Computed values

We ran r2SCAN+U on Bi3FeO6 in Cmc21 and found that its atomic volume is 15.4 Å³/atom. We ran r²SCAN on the (0001) facet of CuK5Sb2 in R-3m and found that its ionization potential (IP) is 1.87 eV. We ran GGA-PBEsol on Al6MoTi in P4/mmm and found that its E_f is -0.35 eV/atom. When CdS3Zn2 in Cmc21 is calculated with HSE, the computed direct band gap is 2.95 eV and the computed band gap with SOC is 2.93 eV. When BiHoS3 in R3c is calculated with HSE (remark: 4f levels left out), the computed direct band gap is 2.53 eV. When Se5V in P-1 is calculated with r2SCAN+rVV10, the computed direct band gap is 0.84 eV. Experiment gives AgGaTe2 (I-42d) a volume of 29.51 Å³/atom (diffraction). We ran HSE06+D3 on chalcopyrite AgGaTe2 and found that its atomic volume is 29.2 Å³/atom. When beta-O5V2 in P21/m is calculated with r2SCAN+D4, the shear modulus G is 44 GPa and the tensile modulus is 106 GPa. We ran r²SCAN on ordered In0.75Ga1.25O3 in Cm and found that its magnetic moment per atom is 0.00 μB/atom. When Sr8Cu16O15S in Fmm2 is calculated with HSE, the computed band gap with SOC is 3.11 eV, the ρ is 5.41 g cm⁻³ and the decomposition energy (negative if stable) is 82 meV/atom. When the (12-30) surface of Ta3S4 in P63/m is calculated with r²SCAN, the γ_surf is 0.95 J m-2. We ran r²SCAN on the (110) surface of Pt6InSn in Fm-3m and found that its E_vac − EF is 4.64 eV. When P3Pd3Sr2 in Immm is calculated with r²SCAN, the E_f is -1.01 eV/atom. When Ge7Sc3 in Cmmm is calculated with r2SCAN+rVV10, the shear modulus G is 49 GPa and the tensile modulus is 125 GPa. When double perovskite Ba2O6SbY in Fm-3m is calculated with r²SCAN, the ρ is 6.42 g cm⁻³, the decomposition energy (negative if stable) is -109 meV/atom and the atomization energy per atom is 5.71 eV/atom. We ran r²SCAN on Ta3SiC in Cmcm and found that its shear modulus G is 134 GPa and its tensile modulus is 343 GPa. We ran HSE on MoO5Ra2 in P1 and found that its computed E_gap is 3.86 eV. When ordered MoSe0.5S1.5 in P63/mmc is calculated with r2SCAN+rVV10, the magnetic moment per atom is 0.00 μB/atom. We ran r²SCAN on C4GaTi6 in Pmmn and found that its ρ is 4.97 g cm⁻³, its decomposition energy (negative if stable) is 16 meV/atom, its atomization energy per atom is 6.48 eV/atom and its D(EF) is 0.36 per eV per atom. We ran r²SCAN on the (10-14) facet of BiCa2O6Y in R3 (remark: may be polar) and found that its γ_surf is 1.30 J m-2. When Ge2Ni2Y in I4/mmm is calculated with r²SCAN, the equilibrium crystal shape (ECS) elongation is 1, the ECS flatness is 1.43, the surface energy weighted by Wulff facet area fractions is 1.32 J m-2, the 5 nm particle formation energy is -0.542 eV/atom and the sphericity of the equilibrium crystal shape is 0.90. When the (130) facet of S2Sc4Te in Cmcm is calculated with GGA-PBEsol, the γ_surf is 0.78 J m-2. When Cs2F8Mn in Pnma is calculated with r2SCAN+rVV10, the ρ is 4.31 g cm⁻³, the decomposition energy (negative if stable) is 253 meV/atom and the atomization energy per atom is 3.37 eV/atom. In the lab, Pd3V (alloy, Fm-3m) shows a shear modulus of 68.5 GPa (ultrasonic sound velocities at 10 MHz). When D022 Pd3V in I4/mmm is calculated with r²SCAN, the shear modulus G is 77 GPa and the tensile modulus is 202 GPa.